Simulation summary

Crystal & Symmetry & System & Functional & Remark & CBM depth below vacuum [eV] & observed \\
\hline
zinc-blende AlP & F-43m & (110) surface, 11.7 Å film & PBE+D3(BJ) & - & 4.48 & - \\
Ge$_{2}$Sb$_{2}$S$_{5}$ & P-3m1 & nanosheet, N = 2 layers & GGA-PBE & - & 4.91 & - \\
BiInO3 & Pnma & (100) surface, 9.1 Å film & GGA-PBE & - & 3.94 & - \\
(100)-oriented Mg$_{3}$Zn$_{2}$HgO$_{6}$ surface & C2 & film 14.7 angstroms in thickness & r²SCAN+SOC & - & 4.52 & - \\
NaZnSb & - & (100) film, about 11 Å thick, with Li for the outermost Na & GGA-PBEsol & - & 4.07 & - \\
(110)-oriented zinc blende InP surface & - & film 12.6 angstroms in thickness & WC & - & 4.25 & electron affinity = 4.4 eV ((110) face, derived from the photoelectric threshold) \\
(100)-oriented CdZn$_{2}$S$_{2}$Se surface & I-4m2 & film 5.9 angstroms in thickness & r²SCAN & - & 3.67 & - \\
2H-MoTe$_{2}$ & - & nanosheet, N = 3 layers & rSCAN & - & 4.03 & MoTe2 (P63/mmc): electron affinity = 4.14 eV (film, 5.6 nm, UPS valence edge combined with the Tauc gap) \\
Na2PbO2 & P212121 & (010) surface, 6.8 Å film & GGA-PBEsol & - & 2.28 & - \\
(110)-oriented ZrSSe surface & Imma & film 8.0 angstroms in thickness & HSE06@PBE & - & 4.62 & - \\
ordered GaTe$_{0.5}$Se$_{0.5}$ & P3m1 & nanosheet, N = 4 layers & PBE+D3(BJ) & - & 4.04 & - \\
Ga6Te4SeS & - & sheet & revPBE & doubtful & 3.37 & - \\
paraguanajuatite (Bi$_{2}$Se$_{3}$) & - & nanosheet, N = 3 layers & PBEsol+D3(BJ) & - & 4.97 & - \\
GeO2 & C2/m & (001) surface, 6.4 Å film & r²SCAN+D3(BJ) & - & 5.57 & - \\
(110)-oriented thortveitite-type Y$_{2}$Si$_{2}$O$_{7}$ surface & - & film 10.8 angstroms in thickness & HSE06@PBE & - & 1.78 & - \\
(001)-oriented Ir$_{2}$SbAsS$_{2}$ surface & P2$_{1}$ & film 5.9 angstroms in thickness & GGA-PBEsol & - & 4.52 & - \\